Computed values

Within PET-MAD-S 1.6 (machine-learned potential), ScGa3O6 (Cm, #8) is found to have an average volume per atom of 11.1 Å^3/atom.

GaAlAsSb (P3m1) (+0.8% uniaxial strain along [0001]) was studied in GGA-PBE, where its average volume per atom equals 26.8 Å^3/atom.

ordered Cd0.5Zn0.5S0.5Se0.5 (Pmm2, #25) (+2.25% (100) biaxial strain) was studied in r²SCAN, where its average volume per atom equals 24.6 Å^3/atom.

gamma′-Ni3Al (+2.4% strain applied along the [001] axis) was studied in MACE-MPA-0 (machine-learned potential), where its average volume per atom equals 11.4 Å^3/atom.

Within GGA-PBE, Ba2SbVO6 (P4/mmm) (spins alternating (110) planes) is found to have an average volume per atom of 14.2 Å^3/atom.

Rb4PCl (P-6m2, #187) (at a pressure of 1 GPa) was studied in PW91, where its average volume per atom equals 34.8 Å^3/atom.

Within PBE+D3(BJ), HfS2 (P6_3mc, #186) (remark: doubtful) is found to have an average volume per atom of 21.8 Å^3/atom.

Measurements on unstrained BN (P63/mmc) find a volume of 9.04 Å³/atom (diffraction). h-BN (P6_3/mmc, #194) (+1% strain applied along the [11-20] axis) was studied in DFT-LDA, where its average volume per atom equals 8.6 Å^3/atom.

ordered Ta0.5Nb0.5As0.5P0.5 (Imm2, #44) was studied in GGA-PBEsol, where its average volume per atom equals 16.3 Å^3/atom.

Within PBE+D3(BJ), ordered Mg0.25Cd0.75S0.5Se0.5 (Amm2, #38) is found to have an average volume per atom of 26.1 Å^3/atom.

TiSiCSn (P3m1, #156) was studied in GGA-PBE, where its average volume per atom equals 18.0 Å^3/atom.

Within revPBE, AuAg3 (Cmmm) is found to have an average volume per atom of 18.7 Å^3/atom.